First-principles data

ScNi2B2C, thin (100)-oriented layer, film thickness ~8 Å, plane indexed on the ordered lattice, Co replacing the outermost Ni atoms; DFT-HSE06; density of states within about 0.2 eV of the Fermi energy 0.285 states/eV per atom
CdZn3O4 (P-43m, #215); DFT-r2SCAN; calculated largest spacing between adjacent energy levels near the Fermi level 0.721 eV; calculated HOMO-LUMO energy gap ΔEHL 0.721 eV; vs lab value: CdZn3O4 (alloy, P63mc): band gap = 2.46 eV (film, near-band-edge luminescence)
CsHIF7(100) surface (P-1, #2), 10.2 Å thick layer; HSEsol+SOC; calculated minimum direct energy gap 5.810 eV
WMo (R3, #146), neutral vacant molybdenum site (Va_Mo) (12-fold site), calculated in a cell of 32 atoms; r2SCAN+SOC; density of states within about 0.4 eV of the Fermi energy 0.542 states/eV per atom
SrGeN2(110) surface (I-42d, #122), 6.0 Å thick layer; DFT-HSE06; electron affinity (EA) 1.80 eV
Rb3PdF5 (P4/mbm, #127), bromine replacing fluorine (Br_F) (next to 4 Rb), 1 of 20 replaced; DFT-r2SCAN; unit-cell edge length a 7.755 angstrom; cell parameter along the c axis 6.300 angstrom; average nearest-neighbor distance at the 4-coordinate dopant site 3.169 angstrom; relative variation of the volume per atom 7.520 %
Ti2Sn (P6_3/mmc, #194), lutetium replacing titanium (Lu_Ti) (11-fold site), 1 of 24 replaced; r2SCAN+SOC; density of states within about 0.4 eV of the Fermi energy 0.816 states/eV per atom
NiAu6Cu5(001) surface (Immm, #71), 6.0 Å thick layer; DFT-r2SCAN; density of states within about 0.2 eV of the Fermi energy 0.437 states/eV per atom
InAs (P4_2/mnm, #136); DFT-HSE06; calculated energy band gap 0.47 eV; vs lab value: InAs (phase not stated): band gap = 0.36 eV (300 K, thermal band gap)
La2Cu3MnGe4 (P-4m2, #115), neutral manganese-on-germanium antisite defect (Mn_Ge) (site 1 of 3), calculated in a cell of 30 atoms; DFT-r2SCAN; density of states within about 0.4 eV of the Fermi energy 0.326 states/eV per atom; electron spin polarization in an energy window around EF 10.98 %; total magnetization of the cell 17.05 Bohr magnetons; max. atomic spin moment ms 4.134 Bohr magnetons
Ta2WVS8 (Imm2, #44), neutral vacant tantalum site (Va_Ta), relative to the pure elements, supercell of 24 atoms; HSE06+D3(BJ) (remark: doubtful: it includes the strain energy of another functional's geometry); E_f 6.55 eV
Ba2TbNbO6 (I4/m, #87); DFT-r2SCAN; heat of formation -3.39 eV atom⁻¹
LaAgO(100) surface (P4/nmm, #129), 6.0 Å thick layer; DFT-r2SCAN; ionization energy 2.37 eV
YSi2 (P6/mmm), Bi substituting for Si, 1 in 16; rVV10; density of states within about 0.4 eV of the Fermi energy 0.504 states/eV per atom
Mg2Zn3S5(100) surface (I-4m2, #119), 3.9 Å thick layer; GAM (remark: doubtful: it includes the strain energy of another functional's geometry); surface energy per unit area 0.37 J/m^2
CrAsS4 (C2/m, #12); DFT-HSE06; net magnetic moment μ 0.50 μB per atom